Calculated properties

| formula | system | method | remark | highest phonon wavenumber at q = 0 (without LO–TO splitting) [1/cm] | expt. |
|---|---|---|---|---|---|
| 2H-Si0.5Ge0.5 | +2.4% equibiaxial strain in (10-10) | GFN1-xTB (tight binding) | without LO-TO splitting | 323 | Si0.5Ge0.5 (diamond-type random alloy, Fd-3m): highest zone-centre phonon 490 cm⁻¹ (film, 300 K, Raman scattering) |